TiOCl [Pmmn] by vdW-DF-cx → C33 18.6 GPa, C44 11.9 GPa, C66 44.5 GPa
orthorhombic perovskite scandium orthoaluminate by vdW-DF3-opt2 → C33 389 GPa, C44 119 GPa, C66 158 GPa
rock-salt LaS [Fm-3m] by LAK → C33 180 GPa, C44 23.2 GPa, C66 23.2 GPa
hexagonal rhenium diboride by MS2 → C33 1079 GPa, C44 278 GPa, C66 256 GPa; vs measured: C33 1023 GPa (hexagonal ReB2 type, 295 K, resonant ultrasound spectroscopy), C44 269 GPa (hexagonal ReB2 type, 295 K, resonant ultrasound spectroscopy), C66 241 GPa (hexagonal ReB2 type, 295 K, resonant ultrasound spectroscopy)
wurtzite cadmium monosulfide [P63mc, #186] by revTPSS → C33 82.0 GPa, C44 13.4 GPa, C66 14.5 GPa; vs measured: C33 93.97 GPa (quoted from Bolef et al.), C44 14.87 GPa (hexagonal, single crystal, 298 K), C66 16 GPa (wurtzite, single crystal, isothermal, static bending and torsion)
phenakite (beryllium orthosilicate) by AM05 → C33 374 GPa, C44 83.0 GPa, C66 88.8 GPa; vs measured: C33 391 GPa, C44 91.4 GPa (phenacite, single crystal, 298 K)
epsilon-FeSi [P213] by revPBE → C33 372 GPa, C44 151 GPa, C66 151 GPa; vs measured: C44 139.2 GPa (single crystal, 6.5 K, ultrasonic pulse-echo)
C15 TaV2 [Fd-3m] by r2SCAN+D3 → C33 278 GPa, C44 28.0 GPa, C66 28.0 GPa
rutile-type manganous fluoride by HSEsol → C33 177 GPa, C44 30.0 GPa, C66 75.1 GPa; vs measured: C33 167.6 GPa (rutile, single crystal, resonance frequency), C44 30.9 GPa (295 K, average of earlier room-temperature measurements), C66 67.7 GPa (rutile, single crystal, ultrasonic light diffraction)
chalcopyrite zinc tin diphosphide [I-42d, #122] by OFR2 → C33 110 GPa, C44 54.0 GPa, C66 53.9 GPa
orthorhombic perovskite samarium scandium oxide by DFT (PBE) → C33 277 GPa, C44 80.9 GPa, C66 98.9 GPa
Mo2N [I41/amd] by AM05 → C33 423 GPa, C44 73.4 GPa, C66 161 GPa
Ag [Fm-3m] by SCAN → C33 132 GPa, C44 46.3 GPa, C66 46.3 GPa; vs measured: C44 46.12 GPa (300 K, adiabatic)
γ-titanium monoaluminide [P4/mmm, #123] by vdW-DF2 → C33 159 GPa, C44 99.8 GPa, C66 39.3 GPa
ScF3 [Pm-3m] by DFT (r2SCAN) → C33 258 GPa, C44 18.9 GPa, C66 18.9 GPa
rock-salt calcium monoselenide by BEEF-vdW → C33 97.5 GPa, C44 27.4 GPa, C66 27.4 GPa